Crystal, Space group, System, expt., Functional, Remark, Atomic volume [Å³ per atom]
Hf5S3Se7, Cm, -, -, rev-vdW-DF2, -, 23.9
NiHfGeSi, Pm, (001)-plane biaxial strain: +1.2%, -, GGA-PBE, -, 16.0
WMoS4, Pm, -, -, PBE+D3(BJ), -, 17.6
ordered CdS₀.₇₅Se₀.₂₅, P3m1, at a pressure of 4 GPa, -, LDA, -, 23.8
PbCrSn intermetallic, C222, -, -, GGA-PBE, -, 23.0
SbNiO₂F₂, C2/c, -, -, PBE+U, -, 13.5
ordered Sn₀.₇₅Ge₀.₂₅, C2/m, -1.5% uniaxial strain parallel to [100], -, GFN1-xTB (tight binding), doubtful: it relaxed to a cell whose proportions differ from the given one's by over 8%, 21.2
beta-GaS, -, +1.5% uniaxial strain parallel to [11̄00], unstrained GaS (P63/mmc): volume = 21.57 Å³/atom (diffraction), PET-OMAD-S+D3(BJ) (machine-learned potential), -, 20.4